Computed values

crystal	symmetry	method	result	experiment
CuNbS2	No. 194	HSE06	theoretical least direct gap 1.37 eV; theoretical band gap with spin-orbit coupling 0.44 eV	-
RbK2PuBr6	No. 14	HSE06	theoretical least direct gap 3.62 eV	-
Ba5OSe4	No. 79	HSE06	theoretical least direct gap 3.10 eV; theoretical band gap with spin-orbit coupling 2.79 eV; theoretical least direct gap with spin-orbit coupling 2.93 eV	-
Ba2ZrTiO6	No. 225	HSE06	theoretical least direct gap 3.87 eV; theoretical band gap with spin-orbit coupling 3.85 eV	Ba2ZrTiO6 (alloy, Pm-3m): band gap = 3.3 eV (diffuse reflectance)
Na2Ag2HfSe4	C2/m	HSE06	theoretical least direct gap 1.12 eV; theoretical band gap with spin-orbit coupling 1.10 eV; theoretical least direct gap with spin-orbit coupling 1.10 eV	-
SrMg2CrH8	P-3m1	HSE06	theoretical least direct gap 1.53 eV	-
C12H14Cu3N16O6	No. 2	HSE06	theoretical least direct gap 3.07 eV	-
Cs3KAs2O5	No. 8	HSE06	theoretical least direct gap 3.78 eV; theoretical band gap with spin-orbit coupling 3.78 eV	-